Calculated properties

(100)-oriented ZrO$_{2}$ surface [Pca2$_{1}$, orthorhombic], 13.1-Å-thick slab; PBEsol (remark: doubtful: the cells may differ in a second way, such as a distortion that only some of them made, so their differences needn't come from the stated change); VBM depth below vacuum 7.3 eV
Ga$_{3}$NPAs [P3m1, trigonal], Se substitutional on P (Se$_{\mathrm{P}}$), substitution level 1/4; AM05; mean density of states in a window of roughly ±0.4 eV centred on E$_{F}$ 0.081 states/eV per atom
(100)-oriented IrCoNiSi$_{6}$ surface [I4mm, tetragonal], 5.8-Å-thick slab; r2SCAN; mean density of states in a window of roughly ±0.2 eV centred on E$_{F}$ 0.351 states/eV per atom
ordered Cd$_{0.5}$Mg$_{0.375}$Zn$_{0.125}$Se$_{0.375}$Te$_{0.625}$ [Pm, monoclinic]; PET-OMat-S (machine-learned potential); transverse acoustic velocity v$_{T}$ in polycrystalline form 1.740 km s⁻¹; Debye temperature from elastic constants 182.9 K
Zn$_{3}$STe$_{2}$ [P3m1, trigonal], neutral Te monovacancy (V$_{\mathrm{Te}}$) (site 2 of 4), cell size N$_{atoms}$ = 36; HSE06@PBE; calculated width of the largest electronic gap close to E$_{F}$ 1.054 eV; calculated HOMO-LUMO gap 1.054 eV
(10$\bar{1}$0)-oriented wurtzite AlSb surface, 7.6-Å-thick slab; PBE; average nearest-neighbour interatomic distance 2.654 angstrom; film thickness (nucleus to nucleus) 5.681 angstrom; smallest interatomic separation 2.614 angstrom
PdGa$_{2}$Al$_{2}$Ge [R3m, rhombohedral]; PBEsol; mean density of states in a window of roughly ±0.2 eV centred on E$_{F}$ 0.303 states/eV per atom
(0001)-oriented corundum-type Ga$_{2}$O$_{3}$ surface, 4.5-Å-thick slab; PBEsol+D3; EA 3.7 eV; vs observed: Ga2O3 (C2/m): electron affinity 4 eV
face-centered cubic Ru; LAK; volume per atom 14 A^3/atom; vs observed: Ru (P63/mmc): volume 13.57 Å³/atom (diffraction)
HfTiSiGe [P1], neutral Hf vacancy (next to 3 Ge and 4 Si), 32-atom cell; PBEsol; mean radial displacement of the defect's first coordination shell (positive outward) -0.150 angstrom; maximum host-atom displacement 0.272 angstrom
(11$\bar{2}$0)-oriented ordered Ta$_{0.5}$Nb$_{0.5}$C surface [R$\bar{3}$m, rhombohedral], 4.7-Å-thick slab; PBEsol; workfunction 4.2 eV
(010)-oriented ordered W$_{0.5}$Mo$_{0.5}$ surface [Cmmm, orthorhombic], 4.5-Å-thick slab; PBE; surface energy per unit area 2.9 J m⁻²
MnSb$_{2}$Se$_{4}$ [P$\bar{1}$, triclinic], neutral Mn monovacancy (V$_{\mathrm{Mn}}$) (site 2 of 2), cell size N$_{atoms}$ = 28; rVV10 (remark: not the ground state; doubtful); spin polarisation of the electronic states near the Fermi level 84.02 %
La3Pd3As4 [I-43d], Zn substituting for Pd, 8.33% Zn; r2SCAN; mean density of states in a window of roughly ±0.4 eV centred on E$_{F}$ 0.684 states/eV per atom
(11$\bar{2}$0)-oriented Ca$_{2}$P surface [R$\bar{3}$m, rhombohedral], 10.4-Å-thick slab; PBEsol; mean density of states in a window of roughly ±0.2 eV centred on E$_{F}$ 0.423 states/eV per atom
BaNiF4 [Cmc21]; PBE; net spin moment 0.3 μB/atom
Pb5S3Se2 [R-3m], (11-20) surface, 8.5 Å film; LDA; VBM depth below vacuum 4.8 eV
cubic CsPbI$_{3}$; r2SCAN; volume per atom 51 A^3/atom; vs observed: CsPbI3 (Pnma): volume 44.39 Å³/atom (293 K, diffraction)
In2AlN3 [P3m1], neutral N vacancy (site 6 of 6), 48-atom cell, from the pure elements; PBE; energy of formation 3.0 eV
SiO$_{2}$ [P1, triclinic], neutral Si monovacancy (V$_{\mathrm{Si}}$) (site 3 of 4), cell size N$_{atoms}$ = 24; revPBE; M$_{tot}$ per cell 2 μ_B; highest spin moment of any atom 0.828 μ_B
ordered Ge$_{0.5}$Si$_{2.5}$N$_{4}$ [I$\bar{4}$, tetragonal], C substitutional on N (C$_{\mathrm{N}}$) (next to 1 Ge and 2 Si), substitution level 1/16; PBE; M$_{tot}$ per cell 1 μ_B; highest spin moment of any atom 0.356 μ_B
TiTaNbC$_{3}$ [Pm, monoclinic], neutral interstitial O atom (O$_{\mathrm{i}}$), cell size N$_{atoms}$ = 24; PBEsol; mean density of states in a window of roughly ±0.4 eV centred on E$_{F}$ 0.307 states/eV per atom
Ni$_{2}$Cu$_{3}$, (001) surface slab, t$_{film}$ ≈ 12 Å, surface ∥ parent {110}_cubic; PBEsol; length of lattice vector a 2.489 angstrom; unit cell dimension b 3.543 angstrom; average nearest-neighbour interatomic distance 2.450 angstrom; height difference Δz between the highest and lowest atoms 11.03 angstrom
SnGeRhVTe$_{6}$, 2D form; PBE; net spin moment 0.2 μB/atom